We ran DFT (PBEsol) on trigonal CdBi2O6 in P-31m, No. 162 and found that its K0 is 102 GPa. When CaF2 in Fm-3m is calculated with PET-OMat-S (machine-learned potential), the mean atomic volume is 14.0 A^3/atom. In experiments on it, the volume is 13.50 Å³/atom (100 K, diffraction). We ran r2SCAN+D3(BJ) on rhombohedral GaAlO3 in R3m, No. 160 (+1% equibiaxial strain in (0001), other strain components zero) and found that its hole conductivity effective mass (directional harmonic mean) is 0.886 m_0, its strain energy is 2.793 meV atom⁻¹ and its mean in-plane stress (negative in compression) is 4.891 GPa. When antiperovskite Sc3AlC in Pm-3m is calculated with LAK, the ΔEf is -0.68 eV per atom. We ran DFT (PBEsol) on trigonal Pt2Cu3 in P-3m1, No. 164 and found that its lowest Γ-point phonon frequency excluding acoustic modes (imaginary reported as negative) is 94.78 cm⁻¹. When tetragonal Ca2ZnN2 in I4/mmm, No. 139 (4 GPa) is calculated with PET-OMAD-S (machine-learned potential), the lowest Γ-point phonon frequency excluding acoustic modes (imaginary reported as negative) is 156.2 cm⁻¹, the average κL at 300 K is 11.81 W/mK, the 300 K lattice thermal conductivity (LTC) transverse to the c axis is 11.55 W/mK, the lattice contribution to the c-axis thermal conductivity at 300 K is 12.32 W/mK and the average κL at 300 K (isotopically pure) is 12.38 W/mK. When θ-tantalum nitride in P-6m2, No. 187 (+3% strain applied along the [0001] axis) is calculated with DFT-LDA, the mean atomic volume is 10.6 A^3/atom. Measurements on unstrained TaN (P-6m2) find a volume of 10.78 Å³/atom (diffraction). When trigonal Sc2AlN3 in P3m1, No. 156 is calculated with DFT (PBEsol), the ρ_calc is 3.397 g/cm³, the ⟨dNN⟩ is 1.990 Å, the a is 3.305 Å, the c is 8.211 Å and the mean bond length between the Sc site and its 4 nearest neighbours is 2.067 Å. When TaWAl6 in Cmmm is calculated with r2SCAN meta-GGA, the mean atomic volume is 15.2 A^3/atom. We ran r2SCAN meta-GGA on rock-salt hafnium monoboride in Fm-3m, No. 225 and found that its electrical resistivity at 300 K is 9.2 μΩ·cm. When zinc-blende cadmium selenide in F-43m, No. 216 is calculated with HSE06 hybrid DFT, the calculated band gap Eg is 1.56 eV. When CdSe (F-43m) is measured, the band gap is 1.7 eV (sphalerite, 300 K, direct). We ran DFT (PBEsol) on cubic Be3CdTe4 in P-43m, No. 215 and found that its ρ_calc is 5.406 g/cm³, its ⟨dNN⟩ is 2.505 Å, its a is 5.844 Å, its average distance d_avg from Cd to the 4 nearest atoms is 2.721 Å and its average distance d_avg from Be to the 4 nearest atoms is 2.474 Å. We ran DFT (PBEsol) on tetragonal BaCu2Se2 in I4/mmm, No. 139 (-1.5% equibiaxial strain in (001), other strain components zero) and found that its calculated band gap Eg is 0.24 eV. In experiments on unstrained BaCu2Se2 (Pnma), the band gap is 1.63 eV (diffuse reflectance). We ran PET-OMAD-S (machine-learned potential) on cesium silver bismuth chloride double perovskite and found that its mean atomic volume is 30.4 A^3/atom. Experiment gives it a volume of 31.43 Å³/atom (293 K, diffraction). We ran PET-OMat-S (machine-learned potential) on rhombohedral bismuth and found that its mean atomic volume is 36.7 A^3/atom. As measured, Bi (R-3m) has a volume of 35.38 Å³/atom (diffraction). When AlTaC2 in R-3m is calculated with DFT (PBEsol), the ΔEf is -0.16 eV per atom.